First-principles data

[revTPSS] tetragonal MnFe2Co3 (P4/mmm, No. 123): volume = 11.2 Å^3/atom
[Boltzmann equation in r²SCAN, with Cd's mass set to 200.6] tetragonal ordered Cd0.25Zn0.75Te (I-42m, No. 121), temperature: 300, mass of: Cd, mass: 200.6: relative coherence contribution to the lattice thermal conductivity at 300 K (BTE, r2SCAN, one element's mass changed) = 1.57 %, four-phonon contribution to the total scattering rate of heat-carrying phonons at 300 K with one element's mass modified (BTE, r2SCAN) = 15.4 %, phonon MFP at 50% κL accumulation at 300 K from the r2SCAN BTE with the atomic mass of one element modified = 166.0 nm, κL along a at 300 K (BTE, r2SCAN, one element's mass modified) = 5.39 W m⁻¹ K⁻¹, b-direction κph at 300 K from the Peierls–Boltzmann equation at the r²SCAN level, with one element assigned a different atomic mass = 5.39 W m⁻¹ K⁻¹, phonon thermal conductivity in the c direction at 300 K from the BTE with r2SCAN force constants and one element assigned a different mass = 4.94 W m⁻¹ K⁻¹
[DD-RSH-CAM with spin-orbit coupling] tetragonal ordered Mg0.5Cd0.5Te (P-4m2, No. 115): calculated band-gap energy = 2.57 eV
[r2SCAN meta-GGA] A15 V3As (Pm-3n): calculated density = 7.26 g cm⁻³, energy relative to competing phases = -96 meV/atom, E_coh per atom = 4.75 eV atom⁻¹, DOS at the Fermi level = 0.40 per eV per atom
[r²SCAN+rVV10] rhombohedral CaSn4Te5 (R-3m, No. 166), temperature: 300: lattice contribution to the c-axis thermal conductivity at 300 K from Boltzmann transport theory at the r2SCAN level = 0.94 W m⁻¹ K⁻¹
[r2SCAN meta-GGA] Hf6PtC4 (Cmcm): shear modulus of elasticity = 135 GPa, tensile modulus = 333 GPa
[r²SCAN+rVV10] FeB-type hafnium monosilicide (Pnma, No. 62): magnetization M = 0.00 μB/atom
[r²SCAN+rVV10] tetragonal bismuth oxyselenide (I4/mmm, No. 139): enthalpy of formation = -1.11 eV atom⁻¹; vs expt.: formation enthalpy -438 kJ/mol (give or take 0.035, at 298 K, from decomposition pressures)
[HSE06 hybrid DFT] monoclinic AgHgAsS3 (Cc, No. 9): calculated band-gap energy = 2.02 eV; vs expt.: optical gap 1.9 eV (at an unstated temperature)
[r2SCAN meta-GGA] monoclinic K2CdSnO4 (C2, No. 5): enthalpy of formation = -1.60 eV atom⁻¹
[r2SCAN meta-GGA] tetragonal AgCuAl2Se4 (I-4, No. 82): magnetization M = 0.00 μB/atom
[r²SCAN+rVV10] Sc2BiAs (P63/mmc): shear modulus of elasticity = 47 GPa, tensile modulus = 118 GPa
[anisotropic Eliashberg theory in r²SCAN] orthorhombic ordered Cu2Se2.5S0.5 (Pmmn, No. 59): r2SCAN superconducting critical temperature from the anisotropic Eliashberg equations = 3.2 K
[r2SCAN meta-GGA] MgBe2Te3 (Cc): largest principal value of the r2SCAN BTE lattice thermal conductivity tensor at 300 K = 15.77 W m⁻¹ K⁻¹
[Boltzmann equation in r²SCAN] CuAlTeS (Cc): relative coherence contribution to the lattice thermal conductivity at 300 K (r2SCAN) = 1.18 %, κL,max/κL,min at 300 K (r2SCAN, BTE) = 1.31, lowest directional κL at 300 K (r2SCAN, phonon BTE) = 6.11 W m⁻¹ K⁻¹, mean relative phonon linewidth at 300 K (r2SCAN) = 2.2 %, r2SCAN BTE lattice thermal conductivity at 300 K, averaged over x, y and z = 6.91 W m⁻¹ K⁻¹
[fully quasi-harmonic phonons in HSE06 (with r²SCAN's k-mesh correction)] wurtzite-derived magnesium germanium nitride: full-QHA orientation-averaged linear expansion coefficient αL at 300 K with the HSE06 hybrid functional = 4.1 ppm/K